Computed values

We ran PBEsol on a nanosheet of ZrMoSe4 (in-plane uniaxial ε = +2%, ⊥ shortest lattice translation, other dimensions kept constant) and found that its avg. NN distance r_NN is 2.573 Å, its vertical distance between the top and bottom atoms is 3.411 Å, its shortest Zr–X distance (X in the first shell) is 2.644 Å and its distance from zirconium to the furthest atom in its first coordination sphere is 2.727 Å.
When Ba2CoMoO6 (Fm-3m) at ambient pressure is measured, the ordered moment is 2 μB (for Co, 4 K, neutron diffraction). We ran SCAN on Ba2CoMoO6 [Fm-3m] (at 10 GPa) and found that its N(E) within ~0.2 eV of E_F is 0.408 states/eV per atom, its spin polarization ratio near the Fermi energy is -99.93 % and its maximum local spin moment is 2.665 μB.
Experimentally, unstrained C (P63/mmc) has a volume of 8.82 Å³/atom (diffraction). We ran GFN1-xTB (tight binding) on graphite (carbon) [P63/mmc] ((0001) plane strained biaxially by +3%) and found that its mean atomic volume is 9.0 Å^3/atom.
When MgPbSe2 [R-3m] is calculated with MACE-MPA-0 (machine-learned potential), the elastic stiffness constant C44 is 34.36 GPa, the VRH Poisson's ratio is 0.280, the aggregate compressional wave velocity V_P is 3.714 km s⁻¹, the transverse sound velocity v_t of the polycrystalline aggregate is 2.052 km s⁻¹ and the Debye temperature from elastic constants is 231.4 K.
We ran PBEsol on CdZnSe2 [P3m1] and found that its Debye temperature from elastic constants is 215.2 K.
When Mg3SbH3 [Pm-3m] is calculated with PBEsol, the lowest ω_opt(Γ) (< 0 if imaginary) is -409.1 cm-1 and the mean electronic dielectric constant ε_∞ is 7.054.
We ran LDA on Pt4AgCuIn2 [P4/mmm] (ε = -4.5% along [110], all other strain components zero) and found that its avg. NN distance r_NN is 2.699 Å, its shortest Pt–X distance (X in the first shell) is 2.691 Å and its distance from platinum to the furthest atom in its first coordination sphere is 2.850 Å.
We ran HSE06@PBE on Na2BiSbO4 [P1] and found that its computed bandgap energy is 2.13 eV.